Computed values

When Cs2Tl3I2Br3 (C2/m, no. 12) is calculated with SevenNet-0 (machine-learned potential), the formation energy per atom is -1.28 eV atom⁻¹.
We ran vdW-DF-cx on Ge3Si4 (C2/m) (on the lattice of Pt3Si4) and found that its average DOS within approximately ±0.2 eV of the Fermi level is 0.401 states/eV per atom.
Measurements on unstrained Mn2B (I4/mcm) find a volume of 9.29 Å³/atom (diffraction). We ran PBEsol on Mn2B (I4/mcm, no. 140) (+3% equibiaxial strain in (001)) and found that its volume per atom is 8.8 Å³/atom.
When La6BiSe8 (Fm-3m, no. 225) is calculated with PBEsol+U, the computed energy gap is 0.00 eV.
When RuPd3Ir2Si3 (Amm2, no. 38) is calculated with PBEsol, the bulk modulus B0 is 234 GPa.
We ran PBEsol on ordered Sn0.1875Ge0.75Si0.0625 (P3m1, no. 156) and found that its volume per atom is 24.7 Å³/atom.
When Tm2O2S (P-3m1) is calculated with PBEsol+U (remark: doubtful: the run may have ended in a false, metastable or unconverged electronic or spin state), the average DOS within approximately ±0.2 eV of the Fermi level is 1.851 states/eV per atom, the DOS spin polarization near EF is -92.83 % and the maximum atom-resolved spin moment is 1.823 Bohr magnetons.
In experiments on unstrained TiRu (Pm-3m), the volume is 14.42 Å³/atom (diffraction). When B2 TiRu (Pm-3m, no. 221) (uniaxial [111] strain of -1%) is calculated with TPSS, the volume per atom is 14.3 Å³/atom.
When ordered CaPd2As1.5Sb0.5 (P-4m2, no. 115) (fixed Ba2Pd4As3Sb cell) is calculated with r²SCAN, the average DOS within approximately ±0.2 eV of the Fermi level is 0.489 states/eV per atom.
When Pb3ZnSTe3 (R3m, no. 160) is calculated with EV93, the directionally averaged hole effective mass (harmonic mean) is 0.767 m₀ and the median energy of optical transitions is 3.962 eV.
We ran optB88-vdW on MgHfTiO5 (Cmc21, no. 36) (+0.8% equibiaxial strain in (001)) and found that its computed minimum vertical band gap is 3.317 eV.
We ran AM05 on BaYCu2Sn2 (P-3m1, no. 164) and found that its computed energy gap is 0.00 eV.
When SiCl2F3I (Cmce) (at 2 GPa) is calculated with rVV10, the volume per atom is 20.2 Å³/atom.
When ordered EuS0.5Te0.5 (P4/mmm, no. 123) (uniaxial [100] strain of +2%) is calculated with r²SCAN, the magnetization M is 3.50 Bohr magnetons per atom.
We ran HSE06 on MnFe6 (C2/m) (remark: not the ground state; doubtful: it relaxed to a cell whose proportions differ from the given one's by over 8%) and found that its volume per atom is 13.3 Å³/atom.
When Co9AuSn2 (P-3m1, no. 164) is calculated with MACE-MPA-0 (machine-learned potential), the volume per atom is 13.0 Å³/atom.
In experiments on LiTaO3 (R3c), the volume is 10.57 Å³/atom (293 K, diffraction). When LiTaO3 (Cmcm, no. 63) is calculated with AM05, the volume per atom is 14.1 Å³/atom.
We ran SCAN on LaLuAl2O6 (R32, no. 155) and found that its volume per atom is 10.4 Å³/atom.
We ran SevenNet-0 (machine-learned potential) on W2ZnC (R-3m, no. 166) (remark: doubtful: it relaxed to a cell whose proportions differ from the given one's by over 8%) and found that its bulk modulus B0 is 264 GPa.
When PtNb2S6 (P-1) (Cm order) is calculated with r2SCAN+D3(BJ), the lattice parameter a is 3.437 Å, the lattice parameter b is 6.612 Å, the unit-cell edge length c is 8.277 Å, the ρ is 5.431 g/cm3 and the average nearest-neighbor distance is 2.414 Å.
We ran PBEsol on SrYF5 (P4/mmm) (on the lattice of SrLaF5) and found that its me* is 0.54 m₀.
We ran rVV10 on 1T-PdSe2 (P-3m1) (started as C2/m) and found that its average DOS within approximately ±0.2 eV of the Fermi level is 0.439 states/eV per atom, its ⟨vF⟩ is 5.300 10⁵ m/s and its energy difference ΔE with respect to the Pnnm phase is -28.44 meV/atom.
When HfTaNb2O8 (C2/m) is calculated with r²SCAN, the average DOS within approximately ±0.4 eV of the Fermi level is 0.501 states/eV per atom.
We ran SCAN+rVV10 on CaEuFe4Si4 (Cmmm, no. 65) (-2% equibiaxial strain in (010)) and found that its DOS spin polarization near EF is -13.02 % and its maximum atom-resolved spin moment is 6.471 Bohr magnetons.
When C10H14O4Pt (P-1, no. 2) (-1.6% equibiaxial strain in (001)) is calculated with rVV10, the me* is 2.47 m₀.
When RhLiZnGa (Pm, no. 6) (uniaxial [001] strain of +0.75%) is calculated with PBEsol, the average DOS within approximately ±0.2 eV of the Fermi level is 0.284 states/eV per atom, the strain energy per atom is 0.262 meV/atom and the uniaxial normal stress (compression negative) is 1.045 GPa.
We ran HSE06 on Mg2CrTaN4 (P2/m, no. 10) (uniaxial [100] strain of -0.75%) and found that its lattice parameter a is 5.159 Å, its lattice parameter b is 3.051 Å, its unit-cell edge length c is 5.311 Å, its ρ is 7.077 g/cm3, its average nearest-neighbor distance is 2.103 Å and its minimum distance from Mg to its nearest neighbors is 2.169 Å.
We ran r²SCAN on Ni3Au2AgSb2 (Amm2) and found that its ρ is 11.29 g/cm3, its average nearest-neighbor distance is 2.614 Å, its lattice parameter a is 4.038 Å, its lattice parameter b is 6.620 Å, its unit-cell edge length c is 10.14 Å and its mean distance between the antimony site and the 12 closest atoms is 2.912 Å.
When CSi3 (P-4m2, no. 115) is calculated with HSE06, the computed minimum vertical band gap is 0.688 eV.
When Sr8RuPtO12 (R-3) is calculated with r²SCAN, the ρ is 6.019 g/cm3, the average nearest-neighbor distance is 2.239 Å, the lattice parameter a is 9.786 Å, the unit-cell edge length c is 11.87 Å and the mean distance between the platinum site and the 6 closest atoms is 2.072 Å.
We ran r²SCAN on Mg4Zn3O7 (R3m, no. 160) (-3% equibiaxial strain in (11-20)) and found that its directionally averaged hole effective mass (harmonic mean) is 1.263 m₀, its strain energy per atom is 21.29 meV/atom and its mean in-plane stress σ∥ (positive = tensile) is -12.31 GPa.
When Mo3IrPtAl3 (R3, no. 146) is calculated with r²SCAN, the volume per atom is 15.0 Å³/atom.